Calculated properties

| Formula | Space group | Case | Theory | Remark | Result | measured |
|---|---|---|---|---|---|---|
| LaInS2 | R-3m | - | PET-MAD-S 1.6 (machine-learned potential) | - | lowest optical phonon at the zone centre (negative if imaginary) -63.71 cm⁻¹ | - |
| V2RhC | R-3m, rhombohedral | - | GGA-PBEsol | - | lowest optical phonon at the zone centre (negative if imaginary) 111.0 cm⁻¹; resistivity from phonons at 300 K (in the basal plane) 17.00 μΩ cm; resistivity from phonons at 300 K (along c) 61.79 μΩ cm; electron-phonon coupling constant λ 0.573; electrons' mean free path at 300 K 3.809 nm | - |
| MgGeZn2O4 | Pmm2, orthorhombic | on the lattice of MgSnZn2O4 | rVV10 | - | lowest optical phonon at the zone centre (negative if imaginary) 82.49 cm⁻¹ | - |
| NbMoCN | R3m, rhombohedral | at 2.5 GPa | r²SCAN | - | lowest optical phonon at the zone centre (negative if imaginary) 163.8 cm⁻¹ | - |
| Co3Cu | I4/mmm | - | MACE-MPA-0 (machine-learned potential) | - | lowest optical phonon at the zone centre (negative if imaginary) 164.3 cm⁻¹ | - |
| YMn2Ga2C | P4/mmm, tetragonal | -2% uniaxial strain along [100] | r²SCAN | - | lowest optical phonon at the zone centre (negative if imaginary) 142.7 cm⁻¹ | - |
| MgGa2TiO6 | R3, rhombohedral | on the lattice of MgAl2TiO6 | GGA-PBEsol | - | lowest optical phonon at the zone centre (negative if imaginary) 177.5 cm⁻¹ | - |
| Ti2TaMo3 | Cmmm | -1% uniaxial strain along [100] | GGA-PBEsol | - | lowest optical phonon at the zone centre (negative if imaginary) 120.4 cm⁻¹ | - |
| cubic SrFeO3 | - | +3% uniaxial strain along [001] | MACE-MPA-0 (machine-learned potential) | - | lowest optical phonon at the zone centre (negative if imaginary) 117.2 cm⁻¹ | - |
| Hf2V3Cr | R-3m, rhombohedral | - | MACE-MPA-0 (machine-learned potential) | doubtful: it relaxed to a cell whose proportions differ from the given one's by over 8% | lowest optical phonon at the zone centre (negative if imaginary) 112.7 cm⁻¹ | - |
| InAl2NAs2 | I-4m2, tetragonal | +3% biaxial strain in the (001) plane | r²SCAN | - | lowest optical phonon at the zone centre (negative if imaginary) 69.76 cm⁻¹ | - |
| NbV2Au3 | P4/mmm | - | MACE-MPA-0 (machine-learned potential) | - | lowest optical phonon at the zone centre (negative if imaginary) 58.33 cm⁻¹ | - |
| CrTiSi3C5 | P3m1, trigonal | - | CHGNet 0.3.0 (machine-learned potential) | - | lowest optical phonon at the zone centre (negative if imaginary) -26.99 cm⁻¹ | - |
| Mg3SnTe4 | P4/mmm, tetragonal | - | r²SCAN | - | lowest optical phonon at the zone centre (negative if imaginary) 40.71 cm⁻¹ | - |
| bismuthinite (Bi2S3) | Pnma, orthorhombic | - | PET-OMat-S+D3(BJ) (machine-learned potential) | - | lowest optical phonon at the zone centre (negative if imaginary) 35.80 cm⁻¹ | - |
| InCu2Sb | Pmmm, orthorhombic | - | SevenNet-l3i5 (machine-learned potential) | doubtful: it relaxed to a cell whose proportions differ from the given one's by over 8% | lowest optical phonon at the zone centre (negative if imaginary) -30.94 cm⁻¹ | - |
| Li2HgSnSeTe3 | Cm, monoclinic | - | GGA-PBEsol | - | lowest optical phonon at the zone centre (negative if imaginary) 30.25 cm⁻¹ | - |
| Hf2SnS6 | P-3m1, trigonal | at 1 GPa | HSE06+D3 | - | lowest optical phonon at the zone centre (negative if imaginary) 18.45 cm⁻¹ | - |
| tetragonal perovskite KNbO3 | - | -1.5% uniaxial strain along [001] | PET-MAD-S 1.6 (machine-learned potential) | - | lowest optical phonon at the zone centre (negative if imaginary) -146.5 cm⁻¹ | - |
| MgSnF6 | Fm-3m, cubic | - | GGA-PBEsol | - | lowest optical phonon at the zone centre (negative if imaginary) -39.29 cm⁻¹; mean electronic relative permittivity 1.942; long-wavelength refractive index (mean over directions) 1.394; birefringence (extraordinary less ordinary index) 0.000 | - |
| KNO2 | C2, monoclinic | - | r²SCAN | - | lowest optical phonon at the zone centre (negative if imaginary) 84.21 cm⁻¹ | - |
| alpha-O | C2/m, monoclinic | at 1.5 GPa | HSE06+D3 | - | lowest optical phonon at the zone centre (negative if imaginary) 31.75 cm⁻¹ | - |
| BaAu3Ag2 | P6/mmm, hexagonal | - | vdW-DF2 | - | lowest optical phonon at the zone centre (negative if imaginary) 31.92 cm⁻¹ | - |
| Mg3Cd3Se2Te4 | P3m1, trigonal | -1% biaxial strain in the (0001) plane | r²SCAN | - | lowest optical phonon at the zone centre (negative if imaginary) 20.35 cm⁻¹; mean electronic relative permittivity 5.851; long-wavelength refractive index (mean over directions) 2.419 | - |
| CsMgN3O6 | R3, rhombohedral | - | r²SCAN | - | lowest optical phonon at the zone centre (negative if imaginary) 83.98 cm⁻¹; mean electronic relative permittivity 2.718; long-wavelength refractive index (mean over directions) 1.649; birefringence (extraordinary less ordinary index) -0.041 | - |
| Sr2SiO4 | P2_1/m, monoclinic | at 4 GPa | r²SCAN | - | lowest optical phonon at the zone centre (negative if imaginary) 58.56 cm⁻¹; mean electronic relative permittivity 3.007; long-wavelength refractive index (mean over directions) 1.734 | Sr2SiO4 (P21/c) at ambient pressure: refractive index = 1.7275 (at 589 nm, least principal value, immersion) |
| Zn8S6SeTe | R3m, rhombohedral | - | r²SCAN | - | lowest optical phonon at the zone centre (negative if imaginary) 28.48 cm⁻¹; mean lattice thermal conductivity at 300 K 11.14 W/(m K); lattice thermal conductivity across the c axis at 300 K 12.39 W/(m K); mean lattice thermal conductivity at 300 K with a single isotope of each element 11.63 W/(m K) | - |
| CoNiIr4 | P4/mmm, tetragonal | - | GGA-PBEsol | - | lowest optical phonon at the zone centre (negative if imaginary) 75.47 cm⁻¹ | - |
| CaSnWO6 | P312, trigonal | - | r²SCAN | - | lowest optical phonon at the zone centre (negative if imaginary) 65.21 cm⁻¹; mean electronic relative permittivity 4.073; long-wavelength refractive index (mean over directions) 2.018; birefringence (extraordinary less ordinary index) -0.317 | - |
| Na3HF2 | Immm, orthorhombic | -0.8% uniaxial strain along [001] | r²SCAN | - | lowest optical phonon at the zone centre (negative if imaginary) 161.2 cm⁻¹; mean electronic relative permittivity 2.090; long-wavelength refractive index (mean over directions) 1.446 | - |
| LiSr2CuO4 | P4/mmm, tetragonal | on the lattice of LiSr2AgO4 | HSE | - | lowest optical phonon at the zone centre (negative if imaginary) -77.65 cm⁻¹ | - |
| BeCu2SiS4 | I-42m, tetragonal | +1% biaxial strain in the (100) plane | GGA-PBEsol | - | lowest optical phonon at the zone centre (negative if imaginary) 106.5 cm⁻¹; mean electronic relative permittivity 7.505; long-wavelength refractive index (mean over directions) 2.740 | - |